{"compound": "Co1 Ni2 Si1", "space_group": "#123", "method": "r²SCAN", "V/N [Å³/atom]": 10.4}
{"compound": "Ag1 Ba6 N1", "space_group": "#148", "method": "r²SCAN", "V/N [Å³/atom]": 47.1}
{"compound": "CoRuGaGe", "space_group": "F-43m", "method": "r²SCAN", "V/N [Å³/atom]": 12.8}
{"compound": "MgFe2B4", "space_group": "Immm", "method": "r²SCAN", "V/N [Å³/atom]": 8.5}
{"compound": "Ag1 B1 F6 Hg1", "space_group": "#1", "method": "r²SCAN+rVV10", "V/N [Å³/atom]": 14.1}
{"compound": "Ca3 Cl4 Eu1 F4", "space_group": "#99", "method": "r²SCAN", "V/N [Å³/atom]": 17.7}
{"compound": "Fe1 Hf1 Rb1 S3", "space_group": "#2", "method": "r²SCAN", "V/N [Å³/atom]": 23.4}
{"compound": "Cr1 F6 Fe1 Tl1", "space_group": "#9", "method": "r²SCAN+U", "V/N [Å³/atom]": 16.7}
{"compound": "GdTi6Sn4", "space_group": "R-3m", "method": "r²SCAN", "V/N [Å³/atom]": 20.3}
{"compound": "Y4FeSb", "space_group": "C2/c", "method": "r²SCAN", "V/N [Å³/atom]": 27.6}
{"compound": "As1 Co2 P1", "space_group": "#31", "method": "r²SCAN", "V/N [Å³/atom]": 12.2}
{"compound": "Cl1 Pt1 Te1", "space_group": "#131", "method": "r²SCAN+rVV10", "V/N [Å³/atom]": 25.7}
{"compound": "Cu1 Mo1 Ti2", "space_group": "#123", "method": "r²SCAN", "V/N [Å³/atom]": 15.1}
{"compound": "Cl6 Li1 Na1 Nb1", "space_group": "#163", "method": "r²SCAN+rVV10", "V/N [Å³/atom]": 23.2}
{"compound": "HgTi2Se4", "space_group": "C2/m", "method": "r²SCAN+rVV10", "V/N [Å³/atom]": 27.2}
{"compound": "Ba5Pb2I2", "space_group": "Cmce", "method": "r²SCAN+rVV10", "V/N [Å³/atom]": 46.1}
{"compound": "Bi1 Se2 Sn1 Y4", "space_group": "#10", "method": "r²SCAN+rVV10", "V/N [Å³/atom]": 27.2}
{"compound": "Au2 La1 Sr1", "space_group": "#225", "method": "r²SCAN", "V/N [Å³/atom]": 26.9}
{"compound": "Co1 Sc3", "space_group": "#62", "method": "r²SCAN", "V/N [Å³/atom]": 20.4}
{"compound": "Au3 Cu1 La2 Sn4", "space_group": "#115", "method": "r²SCAN", "V/N [Å³/atom]": 23.8}
{"compound": "B4 La2 Pt1 Rh4", "space_group": "#69", "method": "r²SCAN", "V/N [Å³/atom]": 14.5}
{"compound": "Ir2 Nd1", "space_group": "#227", "method": "r²SCAN", "V/N [Å³/atom]": 18.6, "measured": "volume = 18.33 Å³/atom (diffraction)"}
{"compound": "Cd1 F4 Tl2", "space_group": "#139", "method": "r²SCAN", "V/N [Å³/atom]": 18.9}
{"compound": "Cl5 N1 Sr4", "space_group": "#12", "method": "r²SCAN+rVV10", "V/N [Å³/atom]": 27.7}
{"compound": "K3 O9 Pu2 Sc1", "space_group": "#164", "method": "r²SCAN", "V/N [Å³/atom]": 14.4}
{"compound": "C18H16Cl2N2O10", "space_group": "#2", "method": "r²SCAN+rVV10", "V/N [Å³/atom]": 9.9, "measured": "volume = 10.48 Å³/atom (136 K, diffraction)"}
{"compound": "Ba3 Br1 Tl1", "space_group": "#11", "method": "r²SCAN+rVV10", "V/N [Å³/atom]": 43.5}
{"compound": "Cu1 F5 Ni1", "space_group": "#2", "method": "r²SCAN+U", "V/N [Å³/atom]": 11.7}
{"compound": "In2 Ir3 Ti2", "space_group": "#166", "method": "r²SCAN", "V/N [Å³/atom]": 17.3}
{"compound": "Au2 Sn1 Zn2", "space_group": "#139", "method": "r²SCAN", "V/N [Å³/atom]": 18.7}
{"compound": "Rh2HfSn", "space_group": "Fm-3m", "method": "r²SCAN", "V/N [Å³/atom]": 16.8}
{"compound": "Zr2Ta3Ge4", "space_group": "P21/c", "method": "r²SCAN", "V/N [Å³/atom]": 17.4}